Computed values

- MgFe2F6 [P1]: r2SCAN+U highest magnetic moment on any atom 3.48 μ_B, saturation magnetization 0.44 T, E(lowest non-FM order) − E(FM) -8.5 meV per magnetic atom
- HfMnIr₂ [P4/mmm]: DFT (r2SCAN) highest magnetic moment on any atom 3.88 μ_B, saturation magnetization 0.00 T, spin polarization ratio at the Fermi energy (absolute value) 0.0 %, E(lowest non-FM order) − E(FM) -111 meV per magnetic atom
- ThCrH₈ [Amm2]: DFT (r2SCAN) highest magnetic moment on any atom 1.31 μ_B, saturation magnetization 0.30 T, spin polarization ratio at the Fermi energy (absolute value) 7 %, E(lowest non-FM order) − E(FM) 17.1 meV per magnetic atom
- Ca₃La₃AlBi₂ [P-62m]: DFT (r2SCAN) highest magnetic moment on any atom 0.31 μ_B, saturation magnetization 0.14 T, spin polarization ratio at the Fermi energy (absolute value) 57 %, E(lowest non-FM order) − E(FM) 40 meV per magnetic atom
- CaNi2GaO6 [C2/m]: r2SCAN+rVV10 (remark: the magnetic order is undecided) highest magnetic moment on any atom 0.48 μ_B, saturation magnetization 0.10 T, E(lowest non-FM order) − E(FM) 1 meV per magnetic atom
- NaEuPO₄ [P1]: DFT (r2SCAN) (remark: the magnetic order is undecided) highest magnetic moment on any atom 6.83 μ_B, saturation magnetization 0.91 T, E(lowest non-FM order) − E(FM) 1 meV per magnetic atom
- UAu₂Si₂ [I4/mmm]: DFT (r2SCAN) highest magnetic moment on any atom 2.59 μ_B, spin polarization ratio at the Fermi energy (absolute value) 34 %; vs observed: ordered moment 0.9 μB (tetragonal ThCr2Si2 type, single crystal, for U, 2 K, single-crystal neutron diffraction with bulk magnetization)
- SrCaMn₂O₆ [P-6m2]: r2SCAN+U highest magnetic moment on any atom 2.51 μ_B, saturation magnetization 0.00 T, E(lowest non-FM order) − E(FM) -115.6 meV per magnetic atom
- La₃VAs₅ [P6₃/mcm]: DFT (PBE) highest magnetic moment on any atom 1.04 μ_B, saturation magnetization 0.06 T, spin polarization ratio at the Fermi energy (absolute value) 65 %, E(lowest non-FM order) − E(FM) 3 meV per magnetic atom
- LiLaMgAu [F-43m]: DFT (r2SCAN) highest magnetic moment on any atom 0.14 μ_B, saturation magnetization 0.11 T, spin polarization ratio at the Fermi energy (absolute value) 25 %, E(lowest non-FM order) − E(FM) 23 meV per magnetic atom
- Ag5Fe3Ga2S10 [Pm]: DFT (r2SCAN) highest magnetic moment on any atom 3.44 μ_B, saturation magnetization 0.00 T, E(lowest non-FM order) − E(FM) -405 meV per magnetic atom
- Rh₂VGa [Fm-3m]: DFT (r2SCAN) highest magnetic moment on any atom 1.61 μ_B, saturation magnetization 0.00 T, spin polarization ratio at the Fermi energy (absolute value) 0.0 %, E(lowest non-FM order) − E(FM) -5 meV per magnetic atom
- Rb₃TiCl₂F₄ [P4/mmm]: DFT (r2SCAN) highest magnetic moment on any atom 0.68 μ_B, saturation magnetization 0.00 T, E(lowest non-FM order) − E(FM) -38 meV per magnetic atom
- Co₃W₄N₈ [P6₃/mmc]: DFT (r2SCAN) highest magnetic moment on any atom 2.08 μ_B, saturation magnetization 0.00 T, spin polarization ratio at the Fermi energy (absolute value) 0.0 %, E(lowest non-FM order) − E(FM) -14 meV per magnetic atom
- Na₂FeF₄ [Pbam]: DFT (r2SCAN) (remark: the magnetic order is undecided) highest magnetic moment on any atom 3.40 μ_B, saturation magnetization 0.54 T, E(lowest non-FM order) − E(FM) 0.0 meV per magnetic atom
- LaOsO₄ [Cmc2₁]: DFT (r2SCAN) highest magnetic moment on any atom 1.12 μ_B, saturation magnetization 0.00 T, E(lowest non-FM order) − E(FM) -208 meV per magnetic atom
- MnRuBr₆ [R3]: r2SCAN+U+rVV10 highest magnetic moment on any atom 4.46 μ_B, saturation magnetization 0.16 T, E(lowest non-FM order) − E(FM) 12 meV per magnetic atom
- PbMn2ThO6 [Pmc21]: PBE+U highest magnetic moment on any atom 3.56 μ_B, saturation magnetization 0.73 T, spin polarization ratio at the Fermi energy (absolute value) 100 %, E(lowest non-FM order) − E(FM) 32 meV per magnetic atom
- Lu₂Co₁₇ [R-3m]: DFT (r2SCAN) highest magnetic moment on any atom 1.96 μ_B, saturation magnetization 1.43 T, spin polarization ratio at the Fermi energy (absolute value) 63 %, E(lowest non-FM order) − E(FM) 102 meV per magnetic atom; vs observed: Lu2Co17 (Th2Ni17 type, P63/mmc): saturation magnetisation 1.32 T (4.2 K)
- Mn₂SnSeS₃ [Amm2]: hybrid DFT (HSE06) highest magnetic moment on any atom 4.45 μ_B, saturation magnetization 0.00 T, E(lowest non-FM order) − E(FM) -56 meV per magnetic atom
- KMn₄AsSe₃ [Amm2]: DFT (r2SCAN) highest magnetic moment on any atom 4.02 μ_B, saturation magnetization 0.00 T, E(lowest non-FM order) − E(FM) -431 meV per magnetic atom
- Cs₃Mo₂Br₉ [R3m]: r2SCAN+rVV10 highest magnetic moment on any atom 1.91 μ_B, saturation magnetization 0.00 T
- Li₂Mn₃Cl₂F₈ [Cm]: DFT (r2SCAN) highest magnetic moment on any atom 4.00 μ_B, saturation magnetization 0.00 T, E(lowest non-FM order) − E(FM) -47 meV per magnetic atom
- Mn₆GaSn [P-6m2]: DFT (r2SCAN) highest magnetic moment on any atom 3.82 μ_B, saturation magnetization 0.71 T, spin polarization ratio at the Fermi energy (absolute value) 13 %, E(lowest non-FM order) − E(FM) -61 meV per magnetic atom
- Ba3Ni2TaO9 [Cm]: r2SCAN+U (remark: the magnetic order is undecided) highest magnetic moment on any atom 1.00 μ_B, saturation magnetization 0.06 T, E(lowest non-FM order) − E(FM) 0.0 meV per magnetic atom
- Na₂CrSe₂ [Cmcm]: DFT (PBE) highest magnetic moment on any atom 3.16 μ_B, saturation magnetization 0.00 T, E(lowest non-FM order) − E(FM) -199 meV per magnetic atom
- Rb₇V₂F₁₁ [I4/mmm]: DFT (r2SCAN) highest magnetic moment on any atom 2.23 μ_B, saturation magnetization 0.00 T, E(lowest non-FM order) − E(FM) -40 meV per magnetic atom
- Fe₃Cr₄Nb₃O₂₀ [Cmmm]: r2SCAN+U highest magnetic moment on any atom 4.00 μ_B, saturation magnetization 0.26 T, spin polarization ratio at the Fermi energy (absolute value) 100 %, E(lowest non-FM order) − E(FM) -58 meV per magnetic atom
- TlYbF₃ [Pm-3m]: hybrid DFT (HSE06) highest magnetic moment on any atom 0.10 μ_B, saturation magnetization 0.01 T
- Mo6Mn6P7 [P-6]: DFT (r2SCAN) highest magnetic moment on any atom 3.63 μ_B, saturation magnetization 0.05 T, spin polarization ratio at the Fermi energy (absolute value) 24 %, E(lowest non-FM order) − E(FM) -41 meV per magnetic atom
- FeAsO₄ [I-4]: r2SCAN+U highest magnetic moment on any atom 3.84 μ_B, saturation magnetization 0.00 T, E(lowest non-FM order) − E(FM) -10.6 meV per magnetic atom; vs observed: FeAsO4 (P21/c): ordered moment 4.01 μB (for Fe, 4.2 K, time-of-flight neutron powder diffraction)
- MgMn₆Ga₂Sn₄ [Amm2]: DFT (r2SCAN) highest magnetic moment on any atom 3.54 μ_B, saturation magnetization 0.00 T, spin polarization ratio at the Fermi energy (absolute value) 0.0 %, E(lowest non-FM order) − E(FM) -54.8 meV per magnetic atom